intermetallic Sc$_3$Ni$_2$Zn$_3$ (Cmcm), spin-orbit: if heavy; phonons alone in r²SCAN, at 300 K; phonon-limited electrical resistivity at 300 K 48.64 micro-ohm cm; r2SCAN electron mean free path at 300 K, including any spin-orbit correction 3.2 nm
SrSn3O2F10 (C2/m); r²SCAN with independent particles and HSE06's gap; Abbe number 63.9; variation of the optical absorption onset with polarisation 0.54 eV; electronic contribution to the relative permittivity at the independent-particle level 2.34; maximum theoretical power conversion efficiency (PCE) of a solar absorber layer 500 nm thick 0.0 %; absorption coefficient at 589 nm 0.00 per μm
Ba$_4$In$_6$O$_{13}$ (barium indium oxide) (Iba2); derived from AMSET without the carriers' screening of phonons (r²SCAN's bands fitted to HSE06's, with spin-orbit coupling), and from the phonons' Boltzmann equation (r²SCAN); p-type zT_max at 900 K with κ$_{lat}$ extrapolated from 300 K 0.179
Pd$_{13}$Ge$_2$ (palladium germanide) (P-1); r²SCAN+rVV10; formation energy from the elements -0.2 eV/atom
NaB3H8 (Pmn21); DFT-HSE06; calculated band gap 6.9 eV
Ca$_2$TaMoO$_6$ (calcium tantalum molybdenum oxide) (P2$_1$/m); DFT-HSE06; calculated minimum direct energy gap 2.29 eV; calculated band gap including spin-orbit coupling 2.12 eV
Y$_6$Cu$_{11}$O$_{24}$ (yttrium copper oxide) (P-1); r²SCAN+U; atomic volume 11 A^3/atom
MgCuSb (magnesium copper antimonide) (Pnma); DFT-r2SCAN; atomic volume 20 A^3/atom; vs experiment: MgCuSb (F-43m): volume = 19.55 Å³/atom (diffraction)
Cu$_3$Nb$_2$O$_8$ (copper niobium oxide) (P-1); r²SCAN+U with independent particles and r²SCAN+U's gap, at long wavelengths; zero-frequency birefringence at the independent-particle level 0.244; index of refraction n(λ → ∞) at the independent-particle level 2.35
VMo$_4$Si$_3$ (vanadium molybdenum silicide) (I4/mcm), (111) surface; DFT-r2SCAN; surface energy per unit area 2.7 J/m²
MgCd$_3$S$_4$ (magnesium cadmium sulfide) (Pmn2$_1$); DFT-HSE06; atomic volume 25 A^3/atom
LaGaTe$_2$ (lanthanum gallium telluride) (P2$_1$/m), (101) surface; DFT-r2SCAN; surface energy per unit area 0.4 J/m²
Ba$_4$Zr$_3$O$_{10}$ (barium zirconium oxide) (I4/mmm), (001) surface; r²SCAN+rVV10; surface energy per unit area 0.7 J/m²
Ca$_7$SiN$_6$ (112) surface (Pbcn); DFT-r2SCAN; surface energy per unit area 1.1 J/m²
intermetallic Ti$_6$InBi (Amm2); DFT-PBEsol; atomic volume 18 A^3/atom
arsenic dioxide (Pnma); Boltzmann equation in r²SCAN+rVV10; off-diagonal share of the lattice thermal conductivity at 300 K from r2SCAN Boltzmann transport 10.70 %; κ$_{ph}$ anisotropy ratio (max/min, 300 K, r2SCAN-BTE) 2.20; minimum over directions of the lattice thermal conductivity (LTC) at 300 K using r²SCAN with a dispersion correction 1.88 W/mK; mean phonon Γ/ω (r2SCAN+vdW, 300 K) 2.5 %; directionally averaged lattice thermal conductivity κ$_L$ at 300 K from the r2SCAN phonon BTE 2.68 W/mK